Task: estimate the r2SCAN result for AgSn2 (space group I4/mcm) (remark: metallic, and in good metals electrons carry most of the heat).
Answer: κ_e at 300 K (Wiedemann–Franz, PBEsol) 40 W/m·K, K/μ 5.95, speed of longitudinal sound waves 3.13 km/s, transverse sound velocity 1.16 km/s, mean acoustic wave velocity 1.32 km/s, Θ_D 136 K and theoretical minimum κ_L 0.37 W/m·K

Task: estimate the r2SCAN+rVV10 result for CaBi (space group P6_3/mmc, No. 194) (remark: metallic, and in good metals electrons carry most of the heat).
Answer: electronic thermal conductivity at 300 K from the Wiedemann–Franz law (r2SCAN) 19 W/m·K, K/μ 2.01, speed of longitudinal sound waves 3.23 km/s, transverse sound velocity 1.77 km/s, mean acoustic wave velocity 1.97 km/s, Θ_D 181 K and theoretical minimum κ_L 0.36 W/m·K

Task: estimate the r2SCAN result for Ta3Ir (space group Pm-3n, No. 223) (remark: metallic, and in good metals electrons carry most of the heat).
Answer: electronic thermal conductivity κ_e at 300 K estimated using the Wiedemann-Franz law 42 W/m·K, K/μ 1.91, speed of longitudinal sound waves 4.96 km/s, transverse sound velocity 2.75 km/s, mean acoustic wave velocity 3.07 km/s, Θ_D 355 K and theoretical minimum κ_L 0.88 W/m·K

Task: estimate the r2SCAN result for SrRuPdGe2 (space group I-4m2, No. 119) (remark: metallic, and in good metals electrons carry most of the heat).
Answer: electronic thermal conductivity κ_e at 300 K estimated using the Wiedemann-Franz law 40 W/m·K, K/μ 1.53, speed of longitudinal sound waves 4.64 km/s, transverse sound velocity 2.74 km/s, mean acoustic wave velocity 3.04 km/s, Θ_D 336 K and theoretical minimum κ_L 0.78 W/m·K

Q: What does r2SCAN give for tetragonal germanium arsenide (remark: metallic, and in good metals electrons carry most of the heat)?
A: The electronic thermal conductivity κ_e at 300 K estimated using the Wiedemann-Franz law is 82 W/m·K, the K/μ is 1.68, the speed of longitudinal sound waves is 4.64 km/s, the transverse sound velocity is 2.67 km/s, the mean acoustic wave velocity is 2.97 km/s, the Θ_D is 323 K and the theoretical minimum κ_L is 0.74 W/m·K.

Q: What does r2SCAN give for LaAu2Ge2 (space group I4/mmm, No. 139) (remark: metallic, and in good metals electrons carry most of the heat)?
A: The κ_e at 300 K (Wiedemann–Franz, PBEsol) is 30 W/m·K, the K/μ is 2.66, the speed of longitudinal sound waves is 3.74 km/s, the transverse sound velocity is 1.87 km/s, the mean acoustic wave velocity is 2.10 km/s, the Θ_D is 227 K and the theoretical minimum κ_L is 0.55 W/m·K.

Q: What does r2SCAN give for Ta4AuC2S (space group P-6m2) (remark: metallic, and in good metals electrons carry most of the heat)?
A: The electronic thermal conductivity κ_e at 300 K estimated using the Wiedemann-Franz law is 19 W/m·K, the K/μ is 2.00, the speed of longitudinal sound waves is 5.10 km/s, the transverse sound velocity is 2.80 km/s, the mean acoustic wave velocity is 3.12 km/s, the Θ_D is 384 K and the theoretical minimum κ_L is 1.0 W/m·K.

Q: What does r2SCAN give for SrPt2Zn3 (space group P6/mmm, No. 191) (remark: metallic, and in good metals electrons carry most of the heat)?
A: The electronic thermal conductivity κ_e at 300 K estimated using the Wiedemann-Franz law is 62 W/m·K, the K/μ is 2.50, the speed of longitudinal sound waves is 3.97 km/s, the transverse sound velocity is 2.03 km/s, the mean acoustic wave velocity is 2.27 km/s, the Θ_D is 257 K and the theoretical minimum κ_L is 0.64 W/m·K.

Task: estimate the r2SCAN result for La3S4 (space group I-43d, No. 220) (remark: metallic, and in good metals electrons carry most of the heat).
Answer: electronic thermal conductivity κ_e at 300 K estimated using the Wiedemann-Franz law 2.1 W/m·K, K/μ 2.98, speed of longitudinal sound waves 4.60 km/s, transverse sound velocity 2.22 km/s, mean acoustic wave velocity 2.49 km/s, Θ_D 257 K and theoretical minimum κ_L 0.60 W/m·K
Experimentally, it has a Debye temperature of 227 K (calorimetric, low-temperature heat capacity).

Q: What does r2SCAN give for C14 Laves phase ZrRu2 (remark: metallic, and in good metals electrons carry most of the heat)?
A: The electronic thermal conductivity κ_e at 300 K estimated using the Wiedemann-Franz law is 6.3 W/m·K, the K/μ is 3.45, the speed of longitudinal sound waves is 5.70 km/s, the transverse sound velocity is 2.61 km/s, the mean acoustic wave velocity is 2.94 km/s, the Θ_D is 345 K and the theoretical minimum κ_L is 0.94 W/m·K.

Task: estimate the r2SCAN result for BaRhIrSi2 (space group I-4m2, No. 119) (remark: metallic, and in good metals electrons carry most of the heat).
Answer: electronic thermal conductivity κ_e at 300 K estimated using the Wiedemann-Franz law 43 W/m·K, K/μ 1.41, speed of longitudinal sound waves 4.45 km/s, transverse sound velocity 2.69 km/s, mean acoustic wave velocity 2.97 km/s, Θ_D 323 K and theoretical minimum κ_L 0.73 W/m·K

Task: estimate the r2SCAN result for Pd2AuZn6 (space group P-62m, No. 189) (remark: metallic, and in good metals electrons carry most of the heat).
Answer: electronic thermal conductivity κ_e at 300 K estimated using the Wiedemann-Franz law 66 W/m·K, K/μ 4.62, speed of longitudinal sound waves 3.99 km/s, transverse sound velocity 1.64 km/s, mean acoustic wave velocity 1.85 km/s, Θ_D 225 K and theoretical minimum κ_L 0.67 W/m·K

Q: What does r2SCAN give for CaPdAl (space group Pbcm) (remark: metallic, and in good metals electrons carry most of the heat)?
A: The electronic thermal conductivity κ_e at 300 K estimated using the Wiedemann-Franz law is 38 W/m·K, the K/μ is 2.22, the speed of longitudinal sound waves is 4.85 km/s, the transverse sound velocity is 2.57 km/s, the mean acoustic wave velocity is 2.88 km/s, the Θ_D is 311 K and the theoretical minimum κ_L is 0.73 W/m·K.

Task: estimate the r2SCAN result for L12 Pd3Au (space group Pm-3m) (remark: metallic, and in good metals electrons carry most of the heat).
Answer: electronic thermal conductivity κ_e at 300 K estimated using the Wiedemann-Franz law 110 W/m·K, K/μ 3.64, speed of longitudinal sound waves 4.15 km/s, transverse sound velocity 1.86 km/s, mean acoustic wave velocity 2.10 km/s, Θ_D 250 K and theoretical minimum κ_L 0.70 W/m·K

Q: What does r2SCAN give for TmPdZn (space group P-62m) (remark: metallic, and in good metals electrons carry most of the heat)?
A: The electronic thermal conductivity κ_e at 300 K estimated using the Wiedemann-Franz law is 14 W/m·K, the K/μ is 3.89, the speed of longitudinal sound waves is 3.70 km/s, the transverse sound velocity is 1.62 km/s, the mean acoustic wave velocity is 1.83 km/s, the Θ_D is 205 K and the theoretical minimum κ_L is 0.55 W/m·K.

Q: What does r2SCAN give for ScCuGa2 (space group Cmcm, No. 63) (remark: metallic, and in good metals electrons carry most of the heat)?
A: The electronic thermal conductivity κ_e at 300 K estimated using the Wiedemann-Franz law is 31 W/m·K, the K/μ is 1.67, the speed of longitudinal sound waves is 5.39 km/s, the transverse sound velocity is 3.11 km/s, the mean acoustic wave velocity is 3.46 km/s, the Θ_D is 410 K and the theoretical minimum κ_L is 1.0 W/m·K.

Task: estimate the r2SCAN result for Ca2Cu5Al5 (space group Pmmm) (remark: metallic, and in good metals electrons carry most of the heat).
Answer: electronic thermal conductivity κ_e at 300 K estimated using the Wiedemann-Franz law 55 W/m·K, K/μ 1.49, speed of longitudinal sound waves 6.23 km/s, transverse sound velocity 3.71 km/s, mean acoustic wave velocity 4.11 km/s, Θ_D 481 K and theoretical minimum κ_L 1.2 W/m·K

Q: What does r2SCAN give for Pt2Mo-type VNi2 (space group Immm) (remark: metallic, and in good metals electrons carry most of the heat)?
A: The electronic thermal conductivity κ_e at 300 K estimated using the Wiedemann-Franz law is 51 W/m·K, the K/μ is 2.49, the speed of longitudinal sound waves is 6.56 km/s, the transverse sound velocity is 3.36 km/s, the mean acoustic wave velocity is 3.76 km/s, the Θ_D is 502 K and the theoretical minimum κ_L is 1.5 W/m·K.

Q: What does r2SCAN give for SrNiRuSi2 (space group I-4m2) (remark: metallic, and in good metals electrons carry most of the heat)?
A: The electronic thermal conductivity κ_e at 300 K estimated using the Wiedemann-Franz law is 35 W/m·K, the K/μ is 1.26, the speed of longitudinal sound waves is 5.37 km/s, the transverse sound velocity is 3.33 km/s, the mean acoustic wave velocity is 3.67 km/s, the Θ_D is 421 K and the theoretical minimum κ_L is 0.99 W/m·K.

Q: What does r2SCAN give for Mn3Fe8Si5 (space group Pm-3m, No. 221) (remark: metallic, and in good metals electrons carry most of the heat)?
A: The κ_e at 300 K (Wiedemann–Franz, PBEsol) is 3.9 W/m·K, the K/μ is 1.57, the speed of longitudinal sound waves is 7.70 km/s, the transverse sound velocity is 4.52 km/s, the mean acoustic wave velocity is 5.01 km/s, the Θ_D is 678 K and the theoretical minimum κ_L is 1.9 W/m·K.

Q: What does r2SCAN give for Sc5GeS4 (space group I4/m, No. 87) (remark: metallic, and in good metals electrons carry most of the heat)?
A: The electronic thermal conductivity κ_e at 300 K estimated using the Wiedemann-Franz law is 30 W/m·K, the K/μ is 1.56, the speed of longitudinal sound waves is 6.89 km/s, the transverse sound velocity is 4.05 km/s, the mean acoustic wave velocity is 4.49 km/s, the Θ_D is 507 K and the theoretical minimum κ_L is 1.2 W/m·K.

Q: What does r2SCAN give for NiP (nickel monophosphide) (space group Cmc2_1, No. 36) (remark: metallic, and in good metals electrons carry most of the heat)?
A: The electronic thermal conductivity κ_e at 300 K estimated using the Wiedemann-Franz law is 15 W/m·K, the K/μ is 2.19, the speed of longitudinal sound waves is 6.76 km/s, the transverse sound velocity is 3.60 km/s, the mean acoustic wave velocity is 4.03 km/s, the Θ_D is 520 K and the theoretical minimum κ_L is 1.5 W/m·K.

Task: estimate the r2SCAN result for Hf2Zn2Sn (space group Cmmm, No. 65) (remark: metallic, and in good metals electrons carry most of the heat).
Answer: electronic thermal conductivity κ_e at 300 K estimated using the Wiedemann-Franz law 22 W/m·K, K/μ 1.81, speed of longitudinal sound waves 4.35 km/s, transverse sound velocity 2.45 km/s, mean acoustic wave velocity 2.73 km/s, Θ_D 308 K and theoretical minimum κ_L 0.74 W/m·K

Q: What does r2SCAN give for Zr6CoAs2 (space group P-62m) (remark: metallic, and in good metals electrons carry most of the heat)?
A: The electronic thermal conductivity κ_e at 300 K estimated using the Wiedemann-Franz law is 12 W/m·K, the K/μ is 1.84, the speed of longitudinal sound waves is 5.60 km/s, the transverse sound velocity is 3.14 km/s, the mean acoustic wave velocity is 3.50 km/s, the Θ_D is 388 K and the theoretical minimum κ_L is 0.92 W/m·K.

Task: estimate the r2SCAN result for YNiGe (space group Pnma, No. 62) (remark: metallic, and in good metals electrons carry most of the heat).
Answer: electronic thermal conductivity κ_e at 300 K estimated using the Wiedemann-Franz law 19 W/m·K, K/μ 1.77, speed of longitudinal sound waves 5.33 km/s, transverse sound velocity 3.03 km/s, mean acoustic wave velocity 3.37 km/s, Θ_D 385 K and theoretical minimum κ_L 0.94 W/m·K

Task: estimate the r2SCAN result for Tm3Ru (space group Pnma) (remark: metallic, and in good metals electrons carry most of the heat).
Answer: electronic thermal conductivity κ_e at 300 K estimated using the Wiedemann-Franz law 6.6 W/m·K, K/μ 2.13, speed of longitudinal sound waves 3.35 km/s, transverse sound velocity 1.80 km/s, mean acoustic wave velocity 2.01 km/s, Θ_D 205 K and theoretical minimum κ_L 0.45 W/m·K

Task: estimate the r2SCAN result for Ru2GaAl (space group Fm-3m) (remark: metallic, and in good metals electrons carry most of the heat).
Answer: electronic thermal conductivity κ_e at 300 K estimated using the Wiedemann-Franz law 80 W/m·K, K/μ 2.02, speed of longitudinal sound waves 6.36 km/s, transverse sound velocity 3.47 km/s, mean acoustic wave velocity 3.87 km/s, Θ_D 486 K and theoretical minimum κ_L 1.3 W/m·K

Q: What does r2SCAN give for TbAu2Al2 (space group P4/nmm, No. 129) (remark: metallic, and in good metals electrons carry most of the heat)?
A: The electronic thermal conductivity κ_e at 300 K estimated using the Wiedemann-Franz law is 40 W/m·K, the K/μ is 2.85, the speed of longitudinal sound waves is 4.02 km/s, the transverse sound velocity is 1.96 km/s, the mean acoustic wave velocity is 2.21 km/s, the Θ_D is 244 K and the theoretical minimum κ_L is 0.61 W/m·K.

Task: estimate the r2SCAN result for ZrZn2Ge (space group P4/mmm, No. 123) (remark: metallic, and in good metals electrons carry most of the heat).
Answer: electronic thermal conductivity κ_e at 300 K estimated using the Wiedemann-Franz law 69 W/m·K, K/μ 1.75, speed of longitudinal sound waves 5.14 km/s, transverse sound velocity 2.93 km/s, mean acoustic wave velocity 3.25 km/s, Θ_D 381 K and theoretical minimum κ_L 0.95 W/m·K

Task: estimate the r2SCAN result for HfZrN2 (space group P4/mmm, No. 123) (remark: metallic, and in good metals electrons carry most of the heat).
Answer: electronic thermal conductivity κ_e at 300 K estimated using the Wiedemann-Franz law 49 W/m·K, K/μ 1.67, speed of longitudinal sound waves 6.85 km/s, transverse sound velocity 3.95 km/s, mean acoustic wave velocity 4.39 km/s, Θ_D 574 K and theoretical minimum κ_L 1.6 W/m·K

Task: estimate the r2SCAN result for YTa2N4 (space group Cmcm, No. 63) (remark: metallic, and in good metals electrons carry most of the heat).
Answer: κ_e at 300 K (Wiedemann–Franz, PBEsol) 6.0 W/m·K, K/μ 1.63, speed of longitudinal sound waves 6.88 km/s, transverse sound velocity 4.00 km/s, mean acoustic wave velocity 4.44 km/s, Θ_D 582 K and theoretical minimum κ_L 1.6 W/m·K

Q: What does r2SCAN give for NiAgZn2 (space group P4/mmm, No. 123) (remark: metallic, and in good metals electrons carry most of the heat)?
A: The electronic thermal conductivity κ_e at 300 K estimated using the Wiedemann-Franz law is 91 W/m·K, the K/μ is 3.22, the speed of longitudinal sound waves is 4.46 km/s, the transverse sound velocity is 2.09 km/s, the mean acoustic wave velocity is 2.35 km/s, the Θ_D is 294 K and the theoretical minimum κ_L is 0.84 W/m·K.